Computed values

Calculations on MgMoO4 [P21/c] with HSE06 yield an average volume per atom of 27 Å^3/atom. When MgMoO4 (C2/m) is measured, the volume is 13.23 Å³/atom (293 K, diffraction).

Calculations on InGaBAlP4 [Pm] with RS-DDH yield a calculated E_g (direct) of 1.135 eV.

Calculations on SnGe3O6 [R3] (at 1.5 GPa) with HSE06 yield a calculated band-gap energy of 3.8 eV.

Calculations on ZnInGaTe2Se2 [C2] with PBE0 yield a B_0 of 34 GPa.

With HSEsol, we obtain for CuCNTe [R3m] a calculated E_g (direct) of 2.507 eV.

Calculations on CsScC2S6 [R-3] with r²SCAN yield an ε_∞ (isotropic average) of 4.697 and a mean long-wavelength refractive index of 2.167.

With r²SCAN, we obtain for LaIn2Al [P4/mmm] an average volume per atom of 25 Å^3/atom.

Calculations on LaAg4In [F-43m] with r2SCAN+D3(BJ) (remark: doubtful: it includes the strain energy of another functional's geometry) yield a ΔE_f of -0.3 eV/atom.

With r²SCAN, we obtain for In3NPAs [P3m1] (at 2 GPa) an average volume per atom of 22 Å^3/atom.

With r²SCAN, we obtain for Ta3Ti2CN4 [P3m1] a magnetic moment per atom of 0.1 μB per atom.

Calculations on Ca2MgNSb [P4/mmm] with SevenNet-0 (machine-learned potential) yield a VRH shear modulus G of 35.22 GPa, a Hill Young's modulus E_H of 90.36 GPa, a C11 of 107.1 GPa, a C12 of 36.00 GPa, a C13 of 52.51 GPa and a C33 of 138.5 GPa.

With r2SCAN+D3(BJ), we obtain for Ti4C3 [I4/mmm] a ΔE_f of -0.9 eV/atom.

With r²SCAN, we obtain for Ni4BC [P4/mmm] (on the lattice of Ag4BC) (remark: without LO-TO splitting) a highest phonon wavenumber at q = 0 (without LO–TO splitting) of 182 cm⁻¹.

With MACE-MPA-0 (machine-learned potential), we obtain for LuRhPt [Imma] an average volume per atom of 18 Å^3/atom.

With r²SCAN, we obtain for tetragonal silicon(IV) sulfide [I-42d] (+1% uniaxial strain along [100], other dimensions held) a calculated band-gap energy of 3.6 eV.

With PET-OMAD-S (machine-learned potential), we obtain for Cu2ZnAsS4 [I-42m] a VRH shear modulus G of 18.13 GPa, a Hill Young's modulus E_H of 50.48 GPa, a C11 of 99.23 GPa, a C12 of 67.47 GPa, a C13 of 67.42 GPa and a C33 of 97.55 GPa.

Calculations on La3YSe8 [Cm] with WC (remark: doubtful) yield a conduction-band effective mass of 0.33 m_e.

Calculations on NbW3 [P4/mmm] with r²SCAN yield a theoretical density of 16.36 g/cc, an average nearest-neighbor distance of 2.760 angstrom, a lattice constant a of 3.193 angstrom, a lattice constant c of 6.417 angstrom and a ⟨d_NN⟩ (Nb site, 8-fold coordination) of 2.788 angstrom.

Calculations on 2H-copper aluminum dioxide [P63/mmc] (+1% biaxial strain in the (11-20) plane) with TASK yield a calculated band-gap energy of 2.5 eV.

With HLE17, we obtain for PbGe3O8 [P2/m] a conduction-band effective mass of 0.20 m_e.

With HSE06, we obtain for post-perovskite MgGeO3 [Cmcm] (+1% biaxial strain in the (100) plane, other dimensions held) a calculated band-gap energy of 4.6 eV. Measurements on unstrained MgGeO3 (Pbca) find an optical gap of 5.68 eV (polycrystal, 295 K, diffuse reflectance).

With rVV10, we obtain for Mg3CdAt8 [I-42m] a VRH shear modulus G of 5.57 GPa, a Hill Young's modulus E_H of 14.93 GPa, a maximum phonon frequency at Γ (simulation cell) of 280.3 cm⁻¹, a mixing enthalpy with respect to P42/nmc MgAt2 and P42/nmc CdAt2 of 0.488 meV per atom and a Poisson's ratio from the Hill-averaged bulk and shear moduli of 0.341.

Calculations on D022 vanadium trialuminide [I4/mmm] with LDA yield an average volume per atom of 14 Å^3/atom.

Calculations on CaY2O4 [Cmcm] with PBEsol yield a lowest q = 0 optical phonon frequency ν_opt (minus sign if imaginary) of 31.29 cm⁻¹, an ε_∞ (isotropic average) of 4.215 and a mean long-wavelength refractive index of 2.053.